Calculated properties

According to DFT-LDA, an ultrathin sheet of CuSnO2 (space group P4mm) (2-layer-thick film) (remark: doubtful) has a work function Φ of 5.50 eV. At the GGA-PBE level, the (001) surface of MoSi2-type Ti2Zn (film 10.7 angstroms in thickness) shows a work function Φ of 4.02 eV. At the GGA-PBEsol level, the (10-10) surface of cobalt aluminide (space group R-3m) (film 3.9 angstroms in thickness) shows a work function Φ of 4.11 eV. At the DFT-LDA level, a sheet of 2H-TaS2 (space group P63/mmc) (2 layers) shows a work function Φ of 6.24 eV. When TaS2 (P63/mmc) is measured, the work function is 5.6 eV. According to DFT-LDA, the neutral Al vacancy (VAl) in a sheet of aluminum nitride (32 atoms/cell) has a work function Φ of 5.30 eV. According to GGA-PBEsol, the (110) surface of Hf2Ni3Si4 (space group Cmce) (film 4.8 angstroms in thickness) has a work function Φ of 4.51 eV. At the revPBE level, the (001) surface of rock-salt zirconium nitride (space group Fm-3m) (film 18.2 angstroms in thickness) shows a work function Φ of 2.04 eV. Experiment gives ZrN (Fm-3m) a work function of 3.9 eV. At the GGA-PBEsol level, the (11-20) surface of CuZn (space group R-3m) (film 5.3 angstroms in thickness) shows a work function Φ of 4.35 eV. At the GGA-PBE level, the (100) surface of BaPtSi3 (space group I4mm) (8.8 Å film) shows a work function Φ of 3.67 eV. At the r²SCAN level, the (101) surface of CuAl2-type Zr2Rh (film 6.3 angstroms in thickness) shows a work function Φ of 3.81 eV. According to r²SCAN, a (0001) film of VSi2 (about 8 Å thick, with Ta for the outermost V) has a work function Φ of 3.81 eV. At the WC level, the (001) surface of rock-salt nickel hydride (film 11.2 angstroms in thickness) shows a work function Φ of 4.92 eV. According to GGA-PBEsol, Bi substituting for Ti in a sheet of TiSe2 (25% Bi) has a work function Φ of 5.65 eV. According to PBE+D3(BJ), the (110) surface of SrB6 (space group Pm-3m) (11.9 Å film) has a work function Φ of 4.78 eV. In the lab, SrB6 (Pm-3m) shows a work function of 2.67 eV (thermionic emission). According to GGA-PBEsol, the (100) surface of Hf5ZrN6 (space group C2/m) (4.8 Å film) has a work function Φ of 3.33 eV. According to GGA-PBEsol, the (100) surface of Ni2GaAs (space group Pmn21) (3.4 Å film) has a work function Φ of 4.58 eV. According to r²SCAN, the (100) surface of FeCoNi (space group I4mm) (6.1 Å film) has a work function Φ of 4.29 eV. According to GGA-PBEsol, the (101) surface of LaNi2As2 (space group I4/mmm) (film 3.8 angstroms in thickness) has a work function Φ of 4.49 eV. At the DFT-LDA level, the (0001) surface of ScAu3 (space group P63/mmc) (film 9.6 angstroms in thickness) shows a work function Φ of 4.75 eV. According to GGA-PBEsol, P substituting for S in a sheet of HfSSe (14.3% P) has a work function Φ of 5.55 eV. According to revPBE, the (110) surface of Mg2PdZn (space group P4/mmm) (4.5 Å film) has a work function Φ of 3.10 eV. At the r²SCAN level, the (110) surface of Li2AuGa (space group F-43m) (film 8.7 angstroms in thickness) shows a work function Φ of 3.92 eV. According to GGA-PBEsol, the (11-20) surface of HgGeSb2 (space group R3m) (film 9.0 angstroms in thickness) (remark: doubtful) has a work function Φ of 4.45 eV. According to GGA-PBEsol, the (110) surface of Mo2CoNi (space group Pmmm) (film 6.5 angstroms in thickness) has a work function Φ of 5.05 eV. According to GGA-PBEsol, a slab model of the (111) surface of gold (approximately 7 Å thick, with Ag on the outermost Au sites) has a work function Φ of 4.73 eV. At the GGA-PBE level, a slab model of the (001) surface of Cu3Al2 (~8 Å thick ({210} of the parent cubic lattice)) shows a work function Φ of 4.33 eV. At the GGA-PBEsol level, the (110) surface of γ-CuTi-type TiAg (film 4.1 angstroms in thickness) shows a work function Φ of 4.01 eV. At the GGA-PBE level, the (11-20) surface of molybdenum phosphide (space group P-6m2) (film 8.0 angstroms in thickness) shows a work function Φ of 4.50 eV. At the r²SCAN+D3(BJ) level, the (10-10) surface of ScInN2 (space group R-3m) (film 5.6 angstroms in thickness) shows a work function Φ of 4.70 eV. According to WC, an ultrathin sheet of ZrSnS2TeSe (remark: doubtful) has a work function Φ of 5.53 eV. At the GGA-PBEsol level, the (111) surface of CaF2-type nickel disilicide (film 18.7 angstroms in thickness) shows a work function Φ of 4.58 eV. When NiSi2 (Fm-3m) is measured, the work function is 5.03 eV. According to vdW-DF-cx, the (001) surface of Pd (space group Fm-3m) (11.7 Å film) has a work function Φ of 5.16 eV. Experiment gives Pd (Fm-3m) a work function of 4.99 eV (Richardson value, thermionic emission).